First-principles data

1. monoclinic thallium zirconium bromide (Tl2ZrBr6) (C2/m, #12), (001) surface, 12.2 Å slab: HSE12 calculated smallest direct gap 4.109 eV
2. monoclinic rubidium calcium zinc sulfide (Rb2CaZn2S4) (C2/m, #12): N12-SX calculated smallest direct gap 3.541 eV
3. cubic CsBH4 (F-43m, #216), (001) surface, 14.4 Å slab: GW (G0W0@r²SCAN) (remark: doubtful) calculated smallest direct gap 8.890 eV
4. monoclinic Pt3Ti2S5Se5 (Cm, #8), two-dimensional (2D) nanosheet, 2-layer: HSE06+D3(BJ) calculated smallest direct gap 0.841 eV
5. orthorhombic Y2Se2Te (Immm, #71): HSE12 calculated smallest direct gap 2.902 eV
6. MgCu2GeSe4 (I-42m), (100) surface, 8.6 Å film: DFT (r2SCAN) calculated smallest direct gap 0.927 eV
7. Mg8SiSn3 (Pm-3m), (111) surface, 11.5 Å film: hybrid DFT (HSE06) calculated smallest direct gap 0.644 eV
8. BiSbSeTe2 (Cm), sheet, 2 layers: HISS calculated smallest direct gap 0.972 eV, hole mass (harmonic mean over directions) 0.597 m_e
9. rock-salt PbPo: r²SCAN+rVV10 calculated smallest direct gap 0.572 eV
10. orthorhombic WSSe (Pmma, #51), two-dimensional (2D) nanosheet, 2-layer: HSE12s calculated smallest direct gap 1.935 eV, hole mass (harmonic mean over directions) 0.983 m_e [measured: WSSe (alloy, P63/mmc): optical gap 1.77 eV (1 layer, micro-photoluminescence peak)]
11. orthorhombic yttrium molybdenum nitride (YMoN3) (Ama2, #40), (100) surface, 11.2 Å slab: hybrid DFT (HSE06) calculated smallest direct gap 2.670 eV
12. rhombohedral lanthanum cobalt aluminum oxide (La2CoAlO6) (R-3, #148): DFT (PBEsol) calculated smallest direct gap 0.840 eV